First-principles data

Mn$_{2}$IrCo$_{2}$NiAl$_{2}$ (Imma, #74) by SevenNet-l3i5 (machine-learned potential) => bulk modulus B 188 GPa
BaPt$_{2}$P (I4$_{1}$/amd, #141) by DFT-HSE06 => bulk modulus B 91 GPa
RuCuAl2 (P4/mmm) by DFT-PBEsol => bulk modulus B 171 GPa
Sn$_{3}$PtSSe$_{7}$ (Cm, #8) by rVV10 => bulk modulus B 38 GPa
PtAg$_{5}$ (P$\bar{6}$2m, #189) by MACE-MPA-0 (machine-learned potential) => bulk modulus B 102 GPa
Sr$_{2}$ZrTaO$_{6}$ (Fm$\bar{3}$m, #225), lattice parameters set to Ba$_{2}$ZrTaO$_{6}$ values by DFT-PBEsol => bulk modulus B 151 GPa
SrAuCdGe$_{2}$ (I$\bar{4}$m2, #119) by MACE-MPA-0 (machine-learned potential) => bulk modulus B 59 GPa
Ta$_{2}$MoRe (Fm$\bar{3}$m, #225) by MACE-MPA-0 (machine-learned potential) => bulk modulus B 324 GPa
ScInAlN$_{3}$ (P3m1, #156) by SevenNet-l3i5 (machine-learned potential) => bulk modulus B 148 GPa
Eu$_{3}$TiPt$_{4}$ (P4/mmm, #123) by PET-OMat-S (machine-learned potential) => bulk modulus B 92 GPa
Zr$_{2}$Pd$_{2}$InP (I$\bar{4}$2d, #122) by DFT-PBEsol => bulk modulus B 138 GPa
CeRuSbO (P4/nmm, #129) by DFT-PBEsol => bulk modulus B 100 GPa
CrRh$_{2}$ (Pnma, #62) by MACE-MPA-0 (machine-learned potential) => bulk modulus B 224 GPa
FeNi3B4 (Pmm2) by MACE-MPA-0 (machine-learned potential) => bulk modulus B 237 GPa
Lu2S2Te (Immm) by PET-OMat-S (machine-learned potential) => bulk modulus B 50 GPa
xenon tetrafluoride (XeF$_{4}$) (I4/m, #87), under an applied pressure of 4 GPa by r²SCAN+D3(BJ) => bulk modulus B 44 GPa
LiLa2RuO6 (C2/m) by SevenNet-l3i5 (machine-learned potential) => bulk modulus B 92 GPa
Mo$_{6}$AlSi (P4/mmm, #123), lattice parameters set to Fe$_{6}$AlSi values by PET-OMat-S (machine-learned potential) => bulk modulus B 576 GPa
manganese disilicide (MnSi$_{2}$) (Fm$\bar{3}$m, #225) by PET-OMat-S (machine-learned potential) => bulk modulus B 133 GPa
barium molybdate (BaMoO$_{4}$) (I4$_{1}$/a, #88), under an applied pressure of 16 GPa by DFT-r2SCAN => bulk modulus B 126 GPa [experiment: BaMoO4 (scheelite, I41/a): bulk modulus = 56 GPa (high-pressure synchrotron powder X-ray diffraction)]
Li$_{3}$NbSeTe$_{3}$ (R3m, #160) by DFT-PBEsol => bulk modulus B 8 GPa
Ti$_{6}$N$_{6}$TeS$_{2}$ (P$\bar{3}$1m, #162) by PET-MAD-S 1.6 (machine-learned potential) => bulk modulus B 167 GPa
cesium hexafluorostannate (Cs$_{2}$SnF$_{6}$) (Fm$\bar{3}$m, #225) by SevenNet-l3i5 (machine-learned potential) => bulk modulus B 12 GPa
AgCo$_{3}$Al$_{4}$ (P4/mmm, #123) by DFT-PBEsol => bulk modulus B 159 GPa
Fe$_{5}$GaSn$_{2}$ (I4/mmm, #139) by DFT-PBEsol => bulk modulus B 155 GPa
Sr$_{2}$WInO$_{6}$ (Fm$\bar{3}$m, #225) by DFT-PBEsol => bulk modulus B 164 GPa
CdTe (R-3m) by r²SCAN+D3(BJ) => bulk modulus B 23 GPa [experiment: CdTe (F-43m): bulk modulus = 42.4 GPa]
Ag$_{9}$NTe$_{3}$ (Pm$\bar{3}$m, #221) by BEEF-vdW => bulk modulus B 53 GPa
Cs$_{3}$MnCl$_{5}$ (I4/mcm, #140) by HISS => bulk modulus B 12 GPa
AlOBr (Pmmn) by rev-vdW-DF2 => bulk modulus B 49 GPa
Zr$_{3}$Ta$_{3}$In$_{2}$ (I4mm, #107), lattice parameters set to Ta$_{3}$Nb$_{3}$In$_{2}$ values by MACE-MPA-0 (machine-learned potential) => bulk modulus B 198 GPa
Sn$_{4}$GaS$_{8}$ (F$\bar{4}$3m, #216) by PET-OMat-S (machine-learned potential) => bulk modulus B 41 GPa